DFT results

With PBEsol, we obtain for Ti3Fe2Zn [No. 123] a computed band gap of 0.0 eV.
With HSE06+D3(BJ), we obtain for an atomically thin sheet of PtTeSe4 [No. 2] (3 layers) a computed band gap of 0.7 eV.
Calculations on Nb4BC7 [No. 187] with HSE06 yield a computed band gap of 0.0 eV.
With HSE12s, we obtain for a (100)-oriented surface of Cs2PtH4 [No. 136] (6.1 Å film) a computed band gap of 4.0 eV.
With r2SCAN, we obtain for the (001) surface of MgAuAg3 [Cmcm] (8.1 Å film) a computed band gap of 0.0 eV.
Calculations on ordered Hf1.5Ti0.5Pd [No. 99] with r2SCAN+SOC yield a computed band gap of 0.0 eV.
Calculations on CuTeSeCl [No. 14] with r2SCAN+D3(BJ) yield a computed band gap of 1.0 eV.
Experimentally, bulk Cr2O3 (R-3c) has a band gap of 3.3 eV (crystalline). With PBEsol+U, we obtain for a (010)-oriented surface of chromic oxide [No. 71] (7.7 Å film) (remark: not the ground state) a computed band gap of 1.0 eV.
Experiment gives Ag2HgI4 (I-4) a band gap of 2.45 eV (nanostructure, diffuse reflectance). Calculations on a (101)-oriented surface of silver tetraiodomercurate(II) [No. 121] (17.0 Å film) with HSE12s yield a computed band gap of 2.6 eV.
Calculations on the (100) surface of Ta3As [I-4] (12.9 Å film) with HSE06 yield a computed band gap of 0.0 eV.
With HSE06, we obtain for Co4In4Sn2BiSb [Pm] a computed band gap of 0.0 eV.
In experiments on bulk Au3Cu (ordered L1_2, Pm-3m), the band gap is 0 eV (metallic, no gap). With PBEsol, we obtain for the (100) surface of Au3Cu [I4/mmm] (5.9 Å film) a computed band gap of 0.0 eV.